Computed values

At the B3LYP level, Ce2O3 (P-3m1) (on the r2SCAN+U structure) shows a theoretical band gap of 3.2 eV. When Ce2O3 (P-3m1) is measured, the band gap is 2.4 eV (optical measurement).